Calculated properties

At the HSE level, Ge4Te3Se (P2/c) shows a calculated electronic band gap of 0.59 eV. According to r²SCAN, CaGaC3 (P6/mmm) has a calculated electronic band gap of 0.00 eV. At the HSE level, GdTaON2 (Pna21) shows a calculated electronic band gap of 2.41 eV. At the HSE level, PdAsSe (Pbcn) shows a calculated electronic band gap of 1.15 eV. At the r²SCAN level, K4Na3LiSi8 (P21/c) shows a calculated electronic band gap of 1.70 eV. According to HSE06+D3, InSbTe3 (Pnma) has a calculated electronic band gap of 0.83 eV. According to HSE, BaSnGePN5 (P212121) has a calculated electronic band gap of 3.02 eV. At the r2SCAN+rVV10 level, LiMgGa2AlTe4 (P21/c) shows a calculated electronic band gap of 0.00 eV. At the HSEsol level, BeAl3As3Te (Pmn21) shows a calculated electronic band gap of 2.22 eV. According to HSE06+D3, InAl4BiSb4 (R3m) has a calculated electronic band gap of 0.86 eV. At the HSE level, Pb2BiAsF4 (P3m1) shows a calculated electronic band gap of 1.37 eV. At the HSE level, Ta5Nb3O12 (P1) shows a calculated electronic band gap of 0.98 eV. At the r²SCAN level, Ti4PdB6 (P-6m2) shows a calculated electronic band gap of 0.00 eV. According to HSE, AuGaTe2 (I-42d) (remark: without spin-orbit coupling) has a calculated electronic band gap of 0.23 eV. According to HSE, Ga6GeAs4Se5 (C2) has a calculated electronic band gap of 1.49 eV. According to r²SCAN, BaAlGe (P63/mmc) has a calculated electronic band gap of 0.00 eV. Experimentally, BaAlGe (P-6m2) has a band gap of 0 eV (a metal, no gap). According to HSE, ZnInNS (R3m) has a calculated electronic band gap of 1.01 eV. According to r2SCAN0, Ba2MgF6 (P-3m1) has a calculated electronic band gap of 10.88 eV. According to r²SCAN, NaMgMn2GeAs (P4mm) has a calculated electronic band gap of 0.00 eV. According to HSE, Sc2Pt2BiSb (F-43m) has a calculated electronic band gap of 0.47 eV. According to GGA-PBEsol, NiGe2SiO7 (P1) has a calculated electronic band gap of 1.49 eV. At the HSE level, GeSi (R-3m) shows a calculated electronic band gap of 0.94 eV. When Si0.5Ge0.5 (alloy, amorphous) is measured, the optical gap is 1.45 eV (film, hydrogenated a-Si,Ge:H, about 50 at.% Ge, glow discharge, Tauc plot). At the r²SCAN level, RbIr2B2 (I4/mmm) shows a calculated electronic band gap of 0.00 eV. At the HSE06+D3 level, CsAgCdTeSe (Pnma) shows a calculated electronic band gap of 1.06 eV.